CdAlSiN₃ in P2₁, no. 4, (100) plane strained biaxially by -1.5% | HSE06 hybrid DFT | volume 11.1 Å³/atom
Cu2Sb-type MnAlGe in P4/nmm, no. 129, (110) plane strained biaxially by +1% | r2SCAN meta-GGA | volume 15.1 Å³/atom; vs observed: unstrained MnAlGe (P4/nmm): volume = 15.15 Å³/atom (diffraction)
In4N2PAs in I-4 | DFT-LDA | volume 20.0 Å³/atom
ordered Sn₀.₄Si₀.₂Ge₀.₄ in R3m, no. 160, under 8 GPa pressure | PET-OMat-S (machine-learned potential) | volume 24.6 Å³/atom